Computed values

crystal  symmetry  system  theory  remark  result  expt.
TiSiO₄  F4̄3m, cubic  under 4 GPa pressure  MACE-MPA-0+D3(BJ) (machine-learned potential)  -  atomic volume 20.0 Å3/atom  -
GaSb  I4̄m2, tetragonal  uniaxially strained by -2.25% along [110], zero transverse strain  DFT (PBEsol)  without LO-TO splitting  ω_max(Γ) 160 cm-1  unstrained GaSb (zinc blende, F-43m): highest zone-centre phonon = 225.6 cm⁻¹ (Raman scattering)
VLiNBr  P6̄m2, hexagonal  under 4 GPa pressure  PBE+D3(BJ)  -  (V − V0)/V0 -5.061 %  -
Nb₂TiHfSi₄  Pm, monoclinic  (100) plane strained biaxially by -0.75%  r2SCAN meta-GGA  -  distance from niobium to the furthest atom in its first coordination sphere 2.809 Å; (100) out-of-plane strain 0.454 %  -
tetragonal SrTiO3  I4/mcm  -1.2% biaxial strain in the (001) plane  DFT (PBE)  doubtful  hole effective mass (harmonic mean over directions) 1.639 m_0  -
PI₃  P6₃, hexagonal  -  GLLB-SC  -  me* 1.21 m_0  -
Mo₃Ti  Cmmm, orthorhombic  -  DFT-LDA  -  N(E) within ~0.2 eV of EF 0.862 states/eV per atom; ⟨vF⟩ 4.686 10⁵ m/s  -
Cu₂RuNiCo₄  P2/m, monoclinic  -  PET-OMat-S (machine-learned potential)  -  lowest q = 0 optical phonon frequency ν_opt (minus sign if imaginary) 88.46 cm-1  -
HfF₂I₂  Cmmm, orthorhombic  under 1.5 GPa pressure  PET-OMAD-S+D3(BJ) (machine-learned potential)  -  lowest q = 0 optical phonon frequency ν_opt (minus sign if imaginary) 33.71 cm-1  -
AlCu₂Ag  F4̄3m, cubic  -  PET-MAD-S 1.6 (machine-learned potential)  -  bulk elastic modulus 125 GPa  -
MgS  P6₃mc, hexagonal  -  GLLB-SC  -  calculated band gap 6.35 eV  -
Bi₂GaAl  P4/mmm, tetragonal  -  PET-OMAD-S (machine-learned potential)  -  VRH shear modulus G 10.47 GPa; Hill-averaged Young's modulus 29.33 GPa; elastic stiffness c11 69.13 GPa; elastic stiffness c12 51.97 GPa; elastic stiffness c13 43.80 GPa; elastic stiffness c33 47.15 GPa  -
MgGeO₃  I4/mcm, tetragonal  under 10 GPa pressure  SevenNet-l3i5 (machine-learned potential)  -  atomic volume 9.4 Å3/atom  MgGeO3 (C2/c) at ambient pressure: volume = 10.88 Å³/atom (293 K, diffraction)
VCuKN₂  P4̄m2, tetragonal  (001) plane strained biaxially by -1.5%  DFT (PBEsol)  doubtful  spin polarisation in the vicinity of the Fermi level 8.28 %; largest local magnetic moment (spin contribution) 0.641 Bohr magnetons  -
Mn₃MgLi₂O₈  R3̄m, rhombohedral  uniaxial [0001] strain of -2.4%  DFT (PBEsol)  -  mean strain normal to the load axis 0.441 %  -
SrPbHfTiO6  Pmmm  -  MACE-MPA-0 (machine-learned potential)  -  E_f -2.98 eV atom⁻¹  -